| compound | symmetry | system | method | remark | result | observed |
|---|---|---|---|---|---|---|
| Zn3HgCd3S7 | R3m | Cd_{Zn} (q = 0) (site 3 of 3), 42 atoms per supercell | r2SCAN+D3(BJ) | - | computed widest gap near the Fermi level 1.091 eV; computed gap between filled and empty levels 1.091 eV | - |
| Ba2BiTaO6 | R-3 | Ac substituting for Ba, 1 in 8 | PBEsol | - | computed widest gap near the Fermi level 2.528 eV; computed gap between filled and empty levels 0.000 eV | Ba2BiTaO6 (R-3): band gap = 3.2 eV (film, 40 nm, optical absorption) |
| NiAu2Sb6 | P-31m | - | PBEsol | - | volume 24.2 Å³/atom | - |
| (100)-oriented U2SbN2 surface | I4/mmm | 7.6 Å thick film | PBEsol | - | net moment 0.40 μB/atom | - |
| Heusler HfPd2Sn | Fm-3m | - | PBEsol | without LO-TO splitting | top optical phonon 147 cm-1 | - |
| InAuMgCa | - | (110)-oriented film, film thickness ~12 Å, plane indexed on the ordered lattice, Al replacing the outermost In atoms | HSE12s | - | computed band gap 0.00 eV | - |
| (11-20)-oriented NiSiP2 surface | P3m1 | 8.6 Å thick film | LDA | - | density of states within about 0.2 eV of the Fermi level 0.398 states/eV per atom | - |
| (110)-oriented AgScSrSSe2 surface | Cmcm | 3.8 Å thick film | HSE06 | - | ionization energy 5.16 eV | - |
| Ni3Se4O10Cl2 | C2/m | Ga_{Se}, 1 in every 8 substituted | r2SCAN | not the ground state | lattice constant a 7.453 Å; lattice constant b 13.79 Å; lattice constant c 5.606 Å; mean distance from the doped site to its 3 nearest neighbours 1.796 Å; change in volume per atom -0.060 % | - |
| (010)-oriented Bi2ScS4Cl surface | C2/m | 9.8 Å thick film | HSE06 | - | computed band gap 1.75 eV | - |
| (100)-oriented tetragonal OsCoSr2O6 surface | - | 5.5 Å thick film | r2SCAN+rVV10 | - | electron affinity 3.84 eV | - |
| Co3PtNi2 | - | (100) film, about 11 Å thick (on the ordered crystal's own axes), with Cu for the outermost Ni | PBEsol | - | work function 4.53 eV | - |